ZrRhGa in P-6m2 | r2SCAN | speed of sound (longitudinal, polycrystalline): 5.086 km s⁻¹ | transverse elastic wave velocity in the polycrystal: 2.393 km s⁻¹ | Debye temperature Θ_D from the average sound velocity: 312.9 K
Co7NiGe4 in C2/m | SevenNet-l3i5 (machine-learned potential) | G_VRH: 40.36 GPa | Young's modulus (Voigt–Reuss–Hill average): 113.5 GPa | Poisson's ratio (Voigt–Reuss–Hill average): 0.406 | speed of sound (longitudinal, polycrystalline): 5.305 km s⁻¹ | transverse elastic wave velocity in the polycrystal: 2.114 km s⁻¹ | Debye temperature Θ_D from the average sound velocity: 314.4 K
AgIn in P6/mmm | r2SCAN | a: 5.772 Å | unit-cell parameter c: 4.759 Å | volumetric mass density: 8.079 g/cc | average nearest-neighbor distance: 2.892 Å
In8Ge3 in C2/m | r2SCAN (remark: doubtful: the k-mesh, or the interpolation on it, may be too coarse) | E_f: 0.2 eV per atom
Pb2MnGa2O6 in R-3m, at 5 GPa | SCAN | magnetic moment per atom: 0.4 μ_B/atom
Sc8Co4SnSb3 in Cm | PBEsol | Sc-site bond distance averaged over the first neighbor shell: 2.710 Å
Co4Al3Si in P4/mmm, at 2.5 GPa | HSE06 | density of electronic states g(E) within roughly 0.2 eV on either side of the Fermi level: 0.140 states/eV per atom | degree of spin polarisation around E_F: 28.92 % | max. atomic spin moment m_s: 0.958 μB
Ba2LiAg3Sn4 in P-4m2 | r2SCAN | a: 4.817 Å | unit-cell parameter c: 11.56 Å | volumetric mass density: 6.684 g/cc | average nearest-neighbor distance: 2.981 Å
Sc5In3 in Cmmm | LDA | density of electronic states g(E) within roughly 0.2 eV on either side of the Fermi level: 1.350 states/eV per atom
MnFe2Ge3 in Cmmm | PBEsol | magnetic moment per atom: 0.8 μ_B/atom
TaVIr10 in Imm2 | MVS | computed VBM–CBM gap: 0.0 eV
In6NP4As in P3m1 | PBEsol | atomic volume: 24 Å³/atom
La3YLu2O9 in P3m1, -2% biaxial strain in the (10-10) plane | PBEsol | CBM effective mass: 1.74 m0
AuGaS2 in I-42d | r2SCAN | harmonic mean of the directional hole effective masses: 0.189 m0
IrRhZnGa in F-43m | HSE06 | E_f: -0.7 eV per atom
BaPdP in P63/mmc | vdW-DF-cx | atomic volume: 24 Å³/atom
Nb3VO6 in P6_322 | MACE-MPA-0 (machine-learned potential) | stiffness matrix element C44: 60.40 GPa | Poisson's ratio (Voigt–Reuss–Hill average): 0.247 | speed of sound (longitudinal, polycrystalline): 6.832 km s⁻¹ | transverse elastic wave velocity in the polycrystal: 3.958 km s⁻¹ | Debye temperature Θ_D from the average sound velocity: 566.5 K
TiRh2Al in P4/mmm | LAK | density of electronic states g(E) within roughly 0.2 eV on either side of the Fermi level: 0.640 states/eV per atom | average Fermi velocity: 3.404 10⁵ m/s
Zn2Hg2SSe3 in P3m1, +2.4% biaxial strain in the (0001) plane, other dimensions held | HSE06 | computed VBM–CBM gap: 0.7 eV
AgAu in R-3m | HSE06 | computed VBM–CBM gap: 0.0 eV
SiAl2C in R-3m | MACE-MPA-0 (machine-learned potential) | B_0: 114 GPa
Nb2CoSb in P2_1/m | PET-OMat-S (machine-learned potential) | min. optical phonon freq. at Γ (imag. as negative): 91.79 cm^-1
Y2AuMg in Fm-3m | PET-MAD-S 1.6 (machine-learned potential) (remark: without LO-TO splitting) | top zone-centre optical mode: 233 cm^-1
MoNbV2C3 in R3m | HSE06 | density of electronic states g(E) within roughly 0.2 eV on either side of the Fermi level: 0.403 states/eV per atom
Mg2AlSbN4 in Pmn2_1, +0.75% uniaxial strain along [001] | PET-OMat-S+D3(BJ) (machine-learned potential) | atomic volume: 13 Å³/atom
VSn4Te10 in P-3m1, -2% uniaxial strain along [11-20] | rVV10 | atomic volume: 32 Å³/atom
BSe in R-3m, at 2 GPa | r2SCAN+D3(BJ) | CBM effective mass: 0.33 m0
Y2PdMn3Al4 in P-4m2 | HSE06 | density of electronic states g(E) within roughly 0.2 eV on either side of the Fermi level: 0.356 states/eV per atom | degree of spin polarisation around E_F: 29.12 % | max. atomic spin moment m_s: 4.292 μB
RbSc2TlSe4 in P-6m2, on the lattice of RbY2TlSe4 | PBEsol | CBM effective mass: 0.96 m0
BaPbHf2O6 in Pmm2, +2.25% shear strain between [001] and [010] | vdW-DF-cx | CBM effective mass: 0.92 m0
C8H26Ga2N4 in P-1 | rVV10 | atomic volume: 8 Å³/atom [lab value: volume = 9.65 Å³/atom (213 K, diffraction)]
ZnAl4As4S in R3m, -3.6% biaxial strain in the (0001) plane, other dimensions held | MACE-MPA-0+D3(BJ) (machine-learned potential) | E(ε) − E(0): 36.72 meV atom⁻¹ | average in-plane stress (tensile positive): -7.852 GPa